Computed values

r2SCAN gives TaAsP in No. 13 (-1.6% uniaxial deformation along [010]) a maximum first-shell bond length around phosphorus of 2.971 angstrom and a mean ε_trans of 0.286 %.
In experiments on FeNi2Ga (orthorhombic martensite), the saturation moment per atom is 0.792 μB (5 K). mTASK predicts that FeNi2Ga in No. 123 has a net spin moment of 0.96 μB/atom.
PBEsol gives BaPd2Zn in No. 59 (remark: doubtful) an electronic density of states near the Fermi level (within about 0.2 eV) of 0.401 states/eV per atom.
PBEsol predicts that TiMoN2 in P-3m1 has a V/N of 9.6 Å³ per atom.
HLE17 predicts that Cs2GeI4 in No. 139 has an electron effective mass m* of 0.19 m_e.
In the lab, Mg3N2 (Ia-3) shows a band gap of 2.8 eV. DD-RSH-CAM gives anti-B-sesquioxide-type magnesium nitride a calculated lowest direct bandgap of 2.972 eV.
r2SCAN gives Au2CuSb4 in R-3m a density ρ of 9.492 g cm⁻³, a nearest-neighbor distance averaged over all atoms of 2.764 angstrom, a cell length a of 4.182 angstrom, a c-axis length of 32.73 angstrom and a d_avg (Sb site to first-shell neighbours) of 3.180 angstrom.
Measurements on unstrained AuSn4 (Aea2) find a volume of 24.84 Å³/atom (diffraction). PET-MAD-S 1.6 (machine-learned potential) gives eta-AuSn4 in Ccce (+2% biaxial strain in the (001) plane) a V/N of 26.1 Å³ per atom.
HSE06 predicts that Bi2GaSbTe6 in No. 1 (remark: doubtful) has a reciprocal of the direction-averaged inverse hole effective mass of 0.233 m_e.
r2SCAN predicts that Ti8C2N3 in C2/m (-0.75% biaxial strain in the (001) plane) has a cell length a of 10.42 angstrom, a lattice parameter b of 6.005 angstrom, a c-axis length of 5.193 angstrom, a density ρ of 4.875 g cm⁻³, a nearest-neighbor distance averaged over all atoms of 2.081 angstrom and a shortest N–X distance (X in the first shell) of 2.070 angstrom.
BEEF-vdW predicts that FeCo2Pb in No. 225 has a net spin moment of 1.46 μB/atom.
When MnAl12 (Im-3) is measured, a = 7.5 Å (1/0 cubic approximant). r2SCAN gives MnAl12 in No. 204 a cell length a of 7.406 angstrom, a density ρ of 3.096 g cm⁻³, a nearest-neighbor distance averaged over all atoms of 2.641 angstrom, a shortest Al–X distance (X in the first shell) of 2.641 angstrom and a maximum first-shell bond length around aluminum of 2.894 angstrom.
LDA predicts that a sheet of OsReO6 (+3.2% biaxial strain in its plane) has a net spin moment of 0.11 μB/atom.
r2SCAN gives RbSbV2O6 in No. 121 (at a pressure of 6 GPa) a net spin moment of 0.20 μB/atom.
MACE-MPA-0 (machine-learned potential) predicts that Hf5Ga2C3 in No. 166 (under biaxial strain of -1.6% in the (10-10) plane) has a total energy per atom referenced to zero strain of 7.316 meV/atom and an average in-plane stress (σxx + σyy)/2 (tensile > 0) of -4.847 GPa.
LAK gives Ru9Pt in P-6m2 (at 2.5 GPa) an electronic density of states near the Fermi level (within about 0.2 eV) of 0.842 states/eV per atom.
r2SCAN gives CrRuP in Pnma (+2.4% biaxial strain in the (001) plane) a largest on-site spin moment of 3.375 μ_B, a total energy per atom referenced to zero strain of 14.87 meV/atom and an average in-plane stress (σxx + σyy)/2 (tensile > 0) of 7.268 GPa.
WC gives Ag2CuIn in No. 156 (at a pressure of 8 GPa) a V/N of 16.1 Å³ per atom.
PET-OMat-S (machine-learned potential) gives Li3Cu3P2S8 in No. 1 (remark: without LO-TO splitting) a highest Γ-point phonon frequency of 516 cm⁻¹.
r2SCAN gives Cd2Cu2PAs in P-6m2 an electronic density of states near the Fermi level (within about 0.2 eV) of 0.266 states/eV per atom.
EAM (force field) predicts that NiAl2 in No. 12 (under biaxial strain of -1.5% in the (100) plane) has a total energy per atom referenced to zero strain of 5.025 meV/atom and an average in-plane stress (σxx + σyy)/2 (tensile > 0) of -4.169 GPa.
AM05 predicts that Li2BaGeSTeSe2 in No. 8 has a ΔHf of -1.14 eV atom⁻¹.
PBEsol gives ZrZn2Sb in I-4m2 (remark: without LO-TO splitting) a highest Γ-point phonon frequency of 207 cm⁻¹.
Measurements on NpCl3 (P63/m) find a formation enthalpy of -904.3 kJ/mol (298 K). r2SCAN predicts that neptunium trichloride in No. 176 has a ΔHf of -2.43 eV atom⁻¹.
r2SCAN predicts that NbWIr6 in No. 187 has a V/N of 14.7 Å³ per atom.
r2SCAN gives Mg2SnSe4 in I-42m a Debye temperature from elastic constants of 195.0 K.
HSE06 gives InGaAl3Sb5 in No. 160 (ordered, space group R3m, 7% unlike pairs) a calculated VBM–CBM gap of 0.72 eV.
RPA@r²SCAN gives CaNbB4 in No. 191 (remark: doubtful: it includes the strain energy of another functional's geometry) a ΔHf of -0.54 eV atom⁻¹.
r2SCAN predicts that Ti2NiZn5 in No. 139 (under biaxial strain of -0.5% in the (110) plane) has an electronic density of states near the Fermi level (within about 0.2 eV) of 0.659 states/eV per atom, a total energy per atom referenced to zero strain of 0.262 meV/atom and an average in-plane stress (σxx + σyy)/2 (tensile > 0) of -0.610 GPa.
rVV10 gives C6H18Cr2N12 in R-3 (-1.6% uniaxial strain along [1-100]) (remark: doubtful) an electron effective mass m* of 5.26 m_e.
r2SCAN predicts that Cd3Zn3SeTe5 in No. 10 has a ΔHf of -0.33 eV atom⁻¹.
PBEsol predicts that Na5AgAs2S8 in Pm (+1.5% uniaxial strain along [010]) has a total energy per atom referenced to zero strain of 0.435 meV/atom and a uniaxial stress (tension positive) of 0.452 GPa.